Benchmark for NbSe2 (P-6m2)

### Volume
| source | value | notes |
|---|---|---|
| r2SCAN+D4 | 22.71 Å³/atom | calculated |
| expt. | 21.56 Å³/atom | diffraction |
| expt. | 22.24 Å³/atom | diffraction |

### Lattice constant a
| source | value | notes |
|---|---|---|
| rVV10 | 3.509 Å | calculated |
| expt. | 3.449 Å | layered hexagonal |
| expt. | 3.44 Å | 4-layer polytype, refined powder X-ray diffraction |
| expt. | 3.444 Å | 4Ha, 293 K |